r²SCAN gives LiMg₂Pt₂Sb₂ in P4̄m2, No. 115 a volume of 19 Å3/atom.
r2SCAN+rVV10 predicts that PbPtTe in P2₁3, No. 198 has a volume of 24 Å3/atom.
r2SCAN+rVV10 predicts that Pb₂InSe₂Br in P3m1, No. 156 has a volume of 31 Å3/atom.
r²SCAN gives AlTaO₄ in Cmmm, No. 65 a volume of 10 Å3/atom. As measured, AlTaO4 (C2/m) has a volume of 11.73 Å³/atom (diffraction).
r²SCAN predicts that HfTa8 in I4/mmm has a volume of 18 Å3/atom.
optB86b-vdW predicts that B1 KBr has a volume of 35 Å3/atom. As measured, KBr (Fm-3m) has a volume of 35.69 Å³/atom (diffraction).
r2SCAN+rVV10 predicts that YAsTe in P4/nmm, No. 129 has a volume of 25 Å3/atom.
r²SCAN gives Ta2AuBe2 in Immm a volume of 14 Å3/atom.
HSE predicts that SrAuH in P4/nmm, No. 129 has a volume of 21 Å3/atom.
r2SCAN+rVV10 gives hexagonal Na₃Sb a volume of 29 Å3/atom. In the lab, Na3Sb (P63/mmc) shows a volume of 29.48 Å³/atom (diffraction).
r²SCAN gives Rb₂ZrTe₂Se in Cmc2₁, No. 36 a volume of 41 Å3/atom.
r²SCAN gives Rb₂Na₂ZnP₂ in R3̄m, No. 166 a volume of 32 Å3/atom.